Computed values

With PET-OMat-S (machine-learned potential), we obtain for Al3P2As (P3m1) (at 2 GPa) a V/N of 21.2 Å^3/atom. Calculations on ZnPbBe2Te4 (P3m1, no. 156) with DFT (r2SCAN) yield a V/N of 29.0 Å^3/atom. Calculations on CoMn2CrTa2 (C2/m, no. 12) with vdW-DF-cx yield a V/N of 12.8 Å^3/atom. Calculations on 2H-ZnS (under biaxial strain of +2% in the (10-10) plane) with vdW-DF2 yield a V/N of 22.2 Å^3/atom. Measurements on unstrained ZnS (P63mc) find a volume of 19.81 Å³/atom (diffraction).